DFT results

MACE-MPA-0 (machine-learned potential) run on Fe4Ni2InGa (P-4m2) finished: C44 = 105.2 GPa, isotropic Poisson ratio (VRH) = 0.372, speed of sound (longitudinal, polycrystalline) = 5.135 km s⁻¹, polycrystalline shear wave velocity = 2.314 km s⁻¹, Debye temperature derived from elastic moduli = 330.6 K
GLLB-SC run on CsBrF6 (R-3m), -1.5% uniaxial strain along [0001] finished: theoretical E_gap = 6.11 eV
PET-MAD-S 1.6 (machine-learned potential) run on CsRbBr2Cl4 (R-3m) finished: C44 = 5.06 GPa, isotropic Poisson ratio (VRH) = 0.280, speed of sound (longitudinal, polycrystalline) = 2.495 km s⁻¹, polycrystalline shear wave velocity = 1.379 km s⁻¹, Debye temperature derived from elastic moduli = 143.6 K
DFT-PBEsol run on LiNbO3-type ZnSnO3 (R3c) finished: m_e* = 0.19 m₀
MACE-MPA-0 (machine-learned potential) run on Co4Ni3Cu (P2/m) finished: incompressibility = 207 GPa
mBJ run on Li8SnGeO8 (Amm2) finished: m_e* = 0.78 m₀
rev-vdW-DF2 run on PtSe2O8 (C2/m), on the lattice of PtS2O8 finished: incompressibility = 35 GPa
DFT-PBEsol run on Ge2SnSSe2 (Imm2) (remark: doubtful: it relaxed to a cell whose proportions differ from the given one's by over 8%) finished: lowest Γ-point phonon frequency excluding acoustic modes (imaginary reported as negative) = -114.6 cm-1
TM run on Hf3Pd2Pb3 (P-62m) (remark: doubtful: it includes the strain energy of another functional's geometry) finished: enthalpy of formation = -0.28 eV/atom
vdW-DF2 run on BaSrIrMg (R3m), -1.2% biaxial strain in the (0001) plane (remark: doubtful) finished: Fermi-surface average of v_F = 3.693 10⁵ m/s
DFT-r2SCAN run on LaCr12 (I4/mmm) finished: D_calc = 7.331 g cm⁻³, avg. NN distance r_NN = 2.383 Å, lattice parameter a = 8.689 Å, lattice constant c = 4.578 Å, Cr-site bond distance averaged over the first neighbor shell = 2.590 Å
DFT-PBEsol run on Co3Sn2Pd2Ni (P-4m2) finished: net magnetic moment μ = 0.38 Bohr magnetons per atom
DFT-r2SCAN run on α-lead dioxide (Pbcn), -0.8% uniaxial strain along [001] finished: V/N = 13.7 A^3/atom; vs lab value: unstrained PbO2 (Pbcn): volume 13.49 Å³/atom (diffraction)
AM05 run on cesium lead iodide dibromide (Cmc21) finished: enthalpy of formation = -1.43 eV/atom
DFT-PBEsol run on D022 VPt3 (I4/mmm) finished: V/N = 14.4 A^3/atom; vs lab value: volume 14.36 Å³/atom (diffraction)
HSE06+D3 run on CdI2-type nickel dioxide, +0.8% uniaxial strain along [1-100] finished: V/N = 10.1 A^3/atom
ωB97X run on Kr (P63/mmc) finished: theoretical E_gap = 12.92 eV; vs lab value: Kr (solid): band gap 11.6 eV (between occupied and unoccupied single-particle bands)
DFT-HSE06 run on RbBrCl2 (R-3m) finished: lattice parameter a = 6.177 Å, lattice constant c = 11.70 Å, D_calc = 3.045 g cm⁻³, avg. NN distance r_NN = 2.653 Å, minimum first-shell distance around Br = 2.381 Å, d_max from Br to its first coordination shell = 2.381 Å
vdW-DF-cx run on Mg3CdZn3O7 (R3m), +2.4% biaxial strain in the (0001) plane, other dimensions held finished: theoretical direct gap E_g,dir = 0.757 eV
DFT-r2SCAN run on Sb2GaPAs2 (Imm2) (remark: doubtful: it relaxed to a cell whose proportions differ from the given one's by over 8%) finished: theoretical E_gap = 0.40 eV
DFT-PBEsol run on Mg2Cd2ZnS5 (Imm2) finished: speed of sound (longitudinal, polycrystalline) = 4.955 km s⁻¹, polycrystalline shear wave velocity = 2.331 km s⁻¹, Debye temperature derived from elastic moduli = 275.9 K
r²SCAN+rVV10 run on C7H4Br2Se (P21/m) (remark: doubtful) finished: harmonic average of the effective mass of holes over crystal directions = 2.910 m₀
DFT-HSE06 run on BaPd2As2 (P4/mmm), at 3 GPa (remark: doubtful: it includes the strain energy of another functional's geometry) finished: enthalpy relative to the I4/mmm phase = -35.55 meV atom⁻¹
DFT-PBEsol run on Mg6BiSbN (F-43m), +3% biaxial strain in the (001) plane finished: average DOS within approximately ±0.2 eV of the Fermi level = 0.340 states/eV per atom, strain energy = 3.780 meV atom⁻¹, mean in-plane stress σ_∥ (positive = tensile) = 1.210 GPa